PBE+D3(BJ) run on ordered W₀.₇₅Mo₀.₂₅Se₁.₅Te₀.₅ (Pmm2), shear strain of +3.6% between the [010] and [001] directions finished: calculated smallest direct gap = 0.943 eV
DFT (r2SCAN) run on ordered Cd₀.₅Zn₀.₅O (Pmc2₁), biaxially strained by +2.25% in the (010) plane finished: calculated smallest direct gap = 0.405 eV
SevenNet-0 (machine-learned potential) run on AlGaO3 (R3c) finished: formation energy = -2.4 eV per atom
DFT (r2SCAN) run on SnSi7C8 (Pm) finished: hole mass (harmonic mean over directions) = 0.661 m_e
DFT (LDA) run on ordered PdSe₁.₅S₀.₅ (P2₁), biaxially strained by +1.5% in the (001) plane finished: density of states within about 0.4 eV of the Fermi level = 0.361 states/eV per atom
rev-vdW-DF2 run on h-BN, at 3 GPa finished: calculated smallest direct gap = 3.242 eV [expt.: BN (hexagonal (h-BN), P63/mmc): smallest direct gap = 6.4 eV (film, 300 K, photocurrent spectroscopy)]
DFT (LDA) run on ordered Sc₀.₂₅In₀.₃₇₅Al₀.₃₇₅N (Cmm2), shear strain of +1.5% between the [100] and [001] directions finished: energy relative to the unstrained cell = 0.763 meV/atom, shear stress = 1.267 GPa
DFT (r2SCAN) run on monoclinic CaC₂-III finished: shortest distance from Ca to another atom = 2.569 Å
DFT (PBEsol) run on ruthenium cobalt nickel silicide RuCo₂NiSi₈ (Cmmm), at 7.5 GPa finished: lattice constant a = 7.505 Å, lattice constant b = 10.85 Å, lattice constant c = 3.739 Å, density = 5.482 g/cm³, mean distance to the nearest neighbour = 2.284 Å, shortest distance from Si to its first shell of neighbours = 2.252 Å
DFT (PBEsol) run on lithium chromium fluoride Li₂CrF₆ (P4₂/mnm), +0.5% [001] uniaxial strain finished: net magnetic moment = 0.2 μB per atom
PBE+D3(BJ) run on ordered Mg₀.₂₅Cd₀.₅Zn₀.₂₅Te (Cm), shear strain of +1.5% between the [100] and [010] directions finished: calculated band gap = 1.1 eV
PBE+D3(BJ) run on MnC₂O₆ (P2₁/c), biaxially strained by -1.2% in the (001) plane finished: largest spin moment on one atom = 2.893 μB, energy relative to the unstrained cell = 0.474 meV/atom, mean in-plane stress, positive in tension = -0.198 GPa